CaAuP (space group Amm2) by DFT-LDA → atomic volume 20.0 Å^3/atom [measured: CaAuP (P63/mmc): volume 20.47 Å³/atom (diffraction)]